Computed values

Crystal	Symmetry	Case	Theory	Remark	Result	experiment
In7AlSb8	P1	neutral Sb vacancy (site 4 of 8), 32-atom cell	PBEsol	-	computed E_LUMO − E_HOMO 0.000 eV	-
ramsdellite O2Ti	Pnma, No. 62	Rh_Ti, on 1 of 8 sublattice sites	TM	doubtful: it includes the strain energy of another functional's geometry	substitutional energy 7.56 eV	-
TiW2NbO8	Imm2	(010) surface, 3.4 Å film	PBEsol	-	surface formation energy 1.23 J/m^2	-
monoclinic AlInP2	Cm, No. 8	-	GW (G0W0 from PBEsol)	-	computed largest eigenvalue gap in the neighborhood of the Fermi level 1.945 eV; computed E_LUMO − E_HOMO 1.945 eV	Al0.5In0.5P (alloy, F-43m): smallest direct gap 2.69 eV (film, 5 K)